Computed values

With LDA, we obtain for calcite-type gallium borate (R-3c) a cell volume per atom of 8.5 Å³ per atom. In experiments on it, the volume is 8.53 Å³/atom (100 K, diffraction).
Calculations on C2 N3 Nb1 Ti4 (R3m) with r²SCAN yield a cell volume per atom of 10.0 Å³ per atom.
Calculations on Co1 Ge2 Ni1 (Pmc2_1) (+0.5% strain applied along the [010] axis) with MACE-MPA-0 (machine-learned potential) yield a strain-induced change in total energy of 0.095 meV/atom and a uniaxial stress σ (positive in tension) of 0.443 GPa.
Calculations on vanadium monocarbide (P6_3/mmc) (initial structure: wurtzite) with GGA-PBE yield a formation energy per atom of -0.40 eV atom⁻¹. Measurements on VC (NaCl-type, Fm-3m) find a formation enthalpy of -100 kJ/mol.
Calculations on zinc blende silver(I) bromide (+0.5% (001) biaxial strain) with SevenNet-0 (machine-learned potential) yield a cell volume per atom of 31.5 Å³ per atom. In experiments on unstrained AgBr (Fm-3m), the volume is 24.04 Å³/atom (diffraction).
Calculations on Al2 In2 N5 Y1 (Cm) with CHGNet 0.3.0+D3(BJ) (machine-learned potential) yield a cell volume per atom of 13.8 Å³ per atom.
Calculations on ordered Cd0.5Zn0.5Te (P3m1) with GGA-PBEsol yield a formation energy per atom of -0.37 eV atom⁻¹.
Calculations on Bi2 O6 Ru1 Sc1 (R3) with GGA-PBE yield a cell volume per atom of 13.4 Å³ per atom.
Calculations on Hf1 Nb1 O6 Pb2 (P4/mmm) (at 9 gigapascals) with revTPSS yield a density of states at the Fermi level of 0.386 states/eV per atom.
With GGA-PBE, we obtain for Ba1 Co4 Cu5 Ge4 (I4/mcm) a cell parameter a of 8.241 angstrom and a cell parameter along the c axis of 12.11 angstrom.
Calculations on In1 N3 Sc2 (P-3m1) with GGA-PBE yield a reciprocal of the direction-averaged inverse hole effective mass of 0.415 m_e.
Calculations on La1 Na1 O6 Sn2 (I-42m) with MACE-MPA-0 (machine-learned potential) yield a cell volume per atom of 13.3 Å³ per atom.
With GGA-PBEsol, we obtain for InScN2 (P3m1) a low-frequency dielectric constant of 13.1.
Calculations on Cd1 N1 Sb1 Zr1 (P3m1) with GGA-PBE (remark: without LO-TO splitting) yield a highest-frequency Γ mode without LO–TO splitting of 699 cm^-1.
With GGA-PBE, we obtain for Ge1 N2 O1 Si1 (Cm) (+1.5% strain applied along the [010] axis) a cell parameter a of 5.645 angstrom, a b-axis length of 9.305 angstrom, a cell parameter along the c axis of 5.024 angstrom, a ρ of 3.643 g cm⁻³, a nearest-neighbor distance averaged over all atoms of 1.725 angstrom and a shortest center-to-vertex distance in the Si coordination polyhedron of 1.653 angstrom.
Calculations on NaLaScNbO6 (C2/m) (+2% uniaxial strain along [100]) with r²SCAN (remark: doubtful) yield a reciprocal of the direction-averaged inverse hole effective mass of 3.214 m_e.